{"compound": "TaNb2Si2C5", "space_group": "#156", "method": "r²SCAN", "formation energy from the elements [eV/atom]": -0.09}
{"compound": "Hf4SeS", "space_group": "#187", "method": "SOGGA", "computed VBM–CBM gap [eV]": 0.00}
{"compound": "Ca2Ag3Au3Ga4", "space_group": "#44", "method": "r²SCAN+SOC", "formation energy from the elements [eV/atom]": -0.40}
{"compound": "Ga2Se3", "space_group": "I41md", "system": "+2.4% biaxial strain in the (001) plane, other dimensions held", "method": "PBEsol", "lowest optical phonon frequency at Γ (imaginary shown as negative) [cm-1]": 39.71, "average high-frequency dielectric constant": 6.042, "orientationally averaged refractive index in the long-wavelength limit": 2.458, "ne − no": -0.112, "measured": "unstrained Ga2Se3 (F-43m): refractive index 2.7 (Wemple-DiDomenico fit to the index from reflectance below the gap); unstrained Ga2Se3 (phase not stated): electronic permittivity 8.9"}
{"compound": "Cu3AsTe2Se2", "space_group": "#5", "system": "+2% uniaxial strain along [001]", "method": "SevenNet-l3i5 (machine-learned potential)", "strain energy Es [meV per atom]": 0.786, "longitudinal stress in uniaxial tension (+) or compression (−) [GPa]": 0.536}
{"compound": "ZrVCo", "space_group": "Imma", "method": "r²SCAN", "theoretical density [g/cm^3]": 7.471, "average nearest-neighbor distance [Å]": 2.617, "cell parameter a [Å]": 4.882, "unit-cell edge length b [Å]": 5.194, "cell parameter along the c axis [Å]": 7.051, "mean interatomic distance between vanadium and its 15 nearest neighbouring atoms [Å]": 3.036}
{"compound": "YIrH6", "space_group": "#166", "method": "LDA", "remark": "without LO-TO splitting", "highest optical phonon frequency at Γ [cm-1]": 2169}
{"compound": "Zn3Se2Te", "space_group": "#44", "method": "PBEsol", "me* [m_0]": 0.09}
{"compound": "TiCr5Ga2", "space_group": "#115", "method": "MACE-MPA-0 (machine-learned potential)", "lowest optical phonon frequency at Γ (imaginary shown as negative) [cm-1]": 135.9}
{"compound": "Tl3VO4", "space_group": "#44", "system": "+0.75% uniaxial strain along [100]", "method": "LDA", "computed Eg^dir [eV]": 2.502}
{"compound": "InGaAlN3", "space_group": "#156", "method": "PET-OMat-S (machine-learned potential)", "formation energy from the elements [eV/atom]": -0.55}
{"compound": "InAl3P2Sb2", "space_group": "#8", "method": "PET-OMat-S (machine-learned potential)", "cell volume per atom [Å3/atom]": 26.4}
{"compound": "NaTbO2", "space_group": "#141", "system": "+1% biaxial strain in the (001) plane", "method": "PBEsol", "magnetic moment [Bohr magnetons per atom]": 1.50}
{"compound": "PdCuMg2", "space_group": "#123", "method": "PBEsol", "remark": "without LO-TO splitting", "highest optical phonon frequency at Γ [cm-1]": 294}
{"compound": "MgLaNi2Ga2", "space_group": "#164", "method": "PBEsol", "average DOS within approximately ±0.2 eV of the Fermi level [states/eV per atom]": 0.623, "polycrystalline shear modulus in the Voigt-Reuss-Hill approximation [GPa]": 39.77, "Young's modulus E in the Hill approximation [GPa]": 104.2, "elastic tensor component C11 [GPa]": 173.7, "elastic tensor component C12 [GPa]": 64.70, "elastic tensor component C13 [GPa]": 53.56}
{"compound": "VCuAs", "space_group": "#129", "method": "HSEsol", "average DOS within approximately ±0.4 eV of the Fermi level [states/eV per atom]": 0.363}